{"compound": "GaSb", "method": "vdW-DF3-opt2", "compression modulus [GPa]": 47, "lab value": "bulk modulus 56 GPa (polycrystal, 298 K)"}
{"compound": "Os", "space_group": "P6_3/mmc", "system": "using the r²SCAN-relaxed structure", "method": "RPA", "compression modulus [GPa]": 416, "lab value": "bulk modulus 373 GPa (hcp)"}
{"compound": "filled skutterudite Os4CeP12", "method": "r²SCAN+D4", "compression modulus [GPa]": 193, "lab value": "bulk modulus 150 GPa (filled skutterudite, LaFe4P12 type, x-ray diffraction)"}
{"compound": "geikielite (MgTiO3)", "space_group": "R-3", "method": "vdW-DF2", "compression modulus [GPa]": 152, "lab value": "bulk modulus 161 GPa (single crystal, high-pressure single-crystal X-ray diffraction)"}